Simulation summary

| crystal | space group | case | theory | calculated band gap [eV] | experiment |
|---|---|---|---|---|---|
| ordered Cs0.5K0.5Br | R-3m | at 3 GPa | AM05 | 4.7 | - |
| K2BaTa2O7 | I4/mmm | - | HSE | 3.5 | - |
| yttrium oxytelluride | I4/mmm | at 5 GPa | TASK | 2.2 | - |
| cubic perovskite barium zirconate | - | +2% uniaxial strain along [001] | GW (G₀W₀@HSE06) | 5.1 | unstrained BaZrO3 (perovskite, Pm-3m): band gap 5.0 eV (powder, optical spectroscopy) |
| Mg4Se3Te | R3m | - | HSE | 2.4 | - |
| LiSnAs | R-3m | -3% biaxial strain in the (10-10) plane, other dimensions held | HSE | 0.0 | - |
| vanadium monoboride | I41/amd | - | HISS | 0.0 | VB (Cmcm): band gap 0 eV (metallic, no gap) |
| In2SSeTe | Cm | - | r²SCAN | 0.8 | - |
| tetragonal perovskite strontium hafnate | - | +3% biaxial strain in the (001) plane, other dimensions held | r²SCAN | 4.5 | unstrained SrHfO3 (cubic perovskite, Pm-3m): band gap 6.1 eV |
| LuScAu2O6 | P2/m | - | HSE | 1.6 | - |
| La4O4TeS | Cmmm | - | LDA | 2.3 | - |
| Ir2RhAl3 | Cmmm | +2% biaxial strain in the (001) plane, other dimensions held | LDA | 0.0 | - |
| sodium hydrogen sulfide | I4mm | - | GGA-PBEsol | 2.5 | - |
| TiRuIrPt | Pmmm | - | M06-SX | 0.0 | - |
| PbB2ZrS3O3 | P1 | - | PBE0-1/3 | 4.6 | - |
| ordered MgSn0.5Si0.5P2 | I-4 | - | GGA-PBEsol | 1.6 | - |